ZnCd3S3Se (#38)
functional: TM
computed largest eigenvalue gap in the neighborhood of the Fermi level: 0.946 eV
computed HOMO-LUMO energy gap ΔE_HL: 0.946 eV

ordered ZnSe0.125Te0.875 (#8), neutral missing Te atom (site 4 of 5), 32-atom supercell
functional: GW (G0W0 from r2SCAN)
computed largest eigenvalue gap in the neighborhood of the Fermi level: 1.896 eV
computed HOMO-LUMO energy gap ΔE_HL: 1.896 eV

strontium tin oxide (#74), S-on-O substitution (3-fold site), 16.7% S doping
functional: PBEsol
computed largest eigenvalue gap in the neighborhood of the Fermi level: 1.131 eV
computed HOMO-LUMO energy gap ΔE_HL: 1.131 eV
expt.: undoped SrSnO3 (Pnma): band gap 4.1 eV

BiSc2SbTe6, Br-on-Te substitution (site 1 of 6) in a sheet, 1 out of 12
functional: LAK
computed largest eigenvalue gap in the neighborhood of the Fermi level: 1.208 eV
computed HOMO-LUMO energy gap ΔE_HL: 0.000 eV

Mo3S5Te, two-dimensional (2D) nanosheet
functional: HSE06
computed largest eigenvalue gap in the neighborhood of the Fermi level: 2.124 eV
computed HOMO-LUMO energy gap ΔE_HL: 2.124 eV

FrHO (#36), neutral O self-interstitial, 36-atom supercell
functional: HSE06
remark: doubtful
computed largest eigenvalue gap in the neighborhood of the Fermi level: 2.252 eV

AlGaO3 (#8)
functional: HISS
computed largest eigenvalue gap in the neighborhood of the Fermi level: 5.932 eV
computed HOMO-LUMO energy gap ΔE_HL: 5.932 eV
expt.: AlGaO3 (alloy, R-3c): band gap 6.45 eV (film, XPS energy-loss onset)

Al7GaAs4Sb4 (#146), neutral Al self-interstitial, 32-atom supercell
functional: TASK
computed largest eigenvalue gap in the neighborhood of the Fermi level: 0.635 eV
computed HOMO-LUMO energy gap ΔE_HL: 0.000 eV